PBEsol predicts that MgCd₂PClI₂ (space group Pm) has an average volume per atom of 32 A^3/atom.
TM gives Li₄HgN₂ (space group R3̄m) an average volume per atom of 11 A^3/atom.
AK13 gives ordered Sc₀.₂Al₀.₈N (space group I4̄m2) (uniaxial strain ε = -2.25% along [100]) a calculated Eg of 3.6 eV. In the lab, Sc0.2Al0.8N (wurtzite, P63mc) shows a band gap of 5.4 eV (film, optical absorption).
SevenNet-l3i5 (machine-learned potential) gives FeIr2Rh (space group I-4m2) (at 4 GPa) an average volume per atom of 14 A^3/atom.
PBEsol gives ZrCu₂Ga (space group Fm3̄m) a C44 of 58.00 GPa, a ħω_p (directional average) of 5.442 eV, a ρ0λ averaged over transport directions of 12.20 10⁻¹⁶ Ω m², a ν (Hill average) of 0.370, a speed of sound (longitudinal, polycrystalline) of 4.915 km s⁻¹ and a polycrystalline shear wave velocity of 2.234 km s⁻¹.
HSE06 predicts that RbMgH₂F (space group P4/mmm) (uniaxial strain ε = +1.5% along [110]) has an average volume per atom of 14 A^3/atom.
PET-MAD-S 1.6+D3(BJ) (machine-learned potential) gives ordered GaTe₀.₂₅S₀.₇₅ (space group P3m1) a C44 of 10.78 GPa and a ν (Hill average) of 0.250.
PBEsol gives ordered CsMg₂Se₁.₅S₀.₅ (space group Amm2) an average volume per atom of 29 A^3/atom.